DFT results

According to PET-OMat-S (machine-learned potential), ZrGa2-type Al2Ti (biaxial ε∥ = +0.75%, (001) plane) has a volume of 16.1 Å³/atom. In experiments on unstrained Al2Ti (Cmmm), the volume is 16.09 Å³/atom (diffraction). According to PBE+D3(BJ), ordered GaTe0.5Se0.5 (P-6m2) (P-6m2 configuration, 30% heteroatomic pairs) has a volume of 27.3 Å³/atom. According to PBEsol, NbNiSi (F-43m) (6 GPa) has a volume of 14.4 Å³/atom. At the PBEsol level, ZrW3TiC5 (R3m) (+1.2% biaxial strain in the (0001) plane) shows a volume of 10.8 Å³/atom. According to PBE, Cd2AsCl (P3m1) has a volume of 31.1 Å³/atom. At the PBEsol level, ordered Ga0.125Al0.875N (P4/mmm) shows a volume of 8.4 Å³/atom. At the PBE level, tetragonal barium metatitanate (P4mm) (biaxial ε∥ = +0.8%, (110) plane) shows a volume of 13.5 Å³/atom. Measurements on unstrained BaTiO3 (P4mm) find a volume of 12.85 Å³/atom (diffraction). At the AM05 level, half-Heusler CuMgSb (biaxial ε∥ = +0.75%, (001) plane) shows a volume of 20.1 Å³/atom. In the lab, unstrained CuMgSb (F-43m) shows a volume of 19.55 Å³/atom (diffraction). At the vdW-DF-cx level, vacancy-ordered double perovskite cesium chlorostannate (Fm-3m) (biaxial ε∥ = +2.4%, (001) plane) shows a volume of 31.8 Å³/atom. As measured, unstrained Cs2SnCl6 (Fm-3m) has a volume of 30.97 Å³/atom (diffraction). According to PBEsol, ordered In0.8Al0.2P (Imm2) (6 GPa) has a volume of 22.9 Å³/atom. According to PET-OMat-S (machine-learned potential), AgTe (F-43m) has a volume of 31.8 Å³/atom. Measurements on AgTe (Pnma) find a volume of 25.74 Å³/atom (diffraction). According to GFN1-xTB (tight binding), zinc-blende Sn0.5Ge0.5 has a volume of 28.3 Å³/atom. According to PET-MAD-S 1.6 (machine-learned potential), CNZr2 (Pnnm) has a volume of 12.6 Å³/atom. At the WC level, ordered W0.5Mo0.5 (Cmmm) (biaxial ε∥ = -1.2%, (001) plane) shows a volume of 15.5 Å³/atom. At the PET-OMat-S (machine-learned potential) level, HfZrGe2O8 (C222) shows a volume of 12.7 Å³/atom. According to MACE-MPA-0 (machine-learned potential), Pb2MnS3 (C2/m) (+1.6% biaxial strain in the (100) plane) has a volume of 23.8 Å³/atom.